First-principles data

Task: estimate the LDA result for Zr2Pd4ZnAl in P-3m1.
Answer: near-Fermi-level density of states (DOS, window half-width ≈ 0.2 eV) 0.642 states/eV per atom

Task: estimate the PBEsol result for an Y4PtIn3(110) slab in #123 (thickness t = 12.5 Å).
Answer: surface formation energy 1.04 J m-2

Q: What does r²SCAN give for Sr substituting for Y (8-fold site) in Y3TaO7 in Cmcm (1 in 12) (remark: doubtful: the cell's symmetry or starting geometry may have kept it from a lower structure)?
A: The M_tot per cell is 0.339 Bohr magnetons and the largest local spin magnetic moment μ_spin is 0.158 Bohr magnetons.

Task: estimate the r²SCAN result for a neutral Br vacancy in Tl6SBr4 in P4/mnc (44-atom cell, from the pure elements).
Answer: energy of formation 3.34 eV

Q: What does PBEsol give for a neutral Sc interstitial (Sc(i)) in ScPdSi in #157 (periodic cell with 27 atoms)?
A: The near-Fermi-level density of states (DOS, window half-width ≈ 0.4 eV) is 0.462 states/eV per atom.

Task: estimate the PBEsol result for a WPt4Cu3(100) slab in #139 (thickness t = 7.8 Å).
Answer: calculated bandgap energy 0.00 eV

Task: estimate the r²SCAN result for Cu-site Ge (Ge(Cu)) (site 1 of 2) in Cu3AsS4 in #121 (substituted fraction x = 1/12).
Answer: lattice constant a 5.352 Å, lattice parameter c 10.49 Å, average of the 4 shortest interatomic distances from the doping site 2.224 Å and per-atom volume change ΔV/V0 3.675 %

Q: What does r2SCAN+rVV10 give for Y5GeTe4 in #87?
A: The ΔHf is -1.56 eV atom⁻¹.

Task: estimate the PBEsol result for Li2Ba2PSb in #187.
Answer: Debye characteristic temperature from elastic data 268.4 K

Q: What does PBEsol give for Sb-site Sn (Sn(Sb)) in Ag3SbTe4 in #31 (substituted fraction x = 1/4)?
A: The substitutional energy is -0.74 eV.

Task: estimate the r²SCAN result for Mo2MnCr2Fe in #12.
Answer: ρ_calc 9.076 g/cm3, mean nearest-neighbor separation 2.463 Å, average distance from Cr to its 6 nearest neighbors 2.345 Å and average distance from Mn to its 6 nearest neighbors 2.367 Å

Q: What does HSE06 give for La-site Sr (Sr(La)) in LaCo4Al in #187 (substituted fraction x = 1/6) (remark: doubtful: the cell isn't fully relaxed)?
A: The near-Fermi-level density of states (DOS, window half-width ≈ 0.4 eV) is 0.414 states/eV per atom, the degree of spin polarisation around EF is -7.51 %, the M_tot per cell is 41.13 Bohr magnetons and the largest local spin magnetic moment μ_spin is 2.028 Bohr magnetons.

Q: What does PBEsol give for the (001) surface of MgSnGe2O6 in C2/c (8.0 Å film)?
A: The E_vac − E_VBM is 6.26 eV.

Q: What does GAM give for Mg-site Zn (Zn(Mg)) in MgSc2Ni in #123 (substituted fraction x = 1/8)?
A: The near-Fermi-level density of states (DOS, window half-width ≈ 0.4 eV) is 0.872 states/eV per atom.

Q: What does r²SCAN give for a neutral vacant Ba site (Va(Ba)) in Ba3MgLa3Se8 in #166 (30-site supercell, all Δμ = 0 relative to the elemental phases)?
A: The energy of formation is 2.61 eV.

In experiments on GeSe (orthorhombic, Pnma), the band gap is 1.14 eV (single crystal).
Q: What does LDA give for rock-salt GeSe in #225?
A: The calculated bandgap energy is 0.00 eV.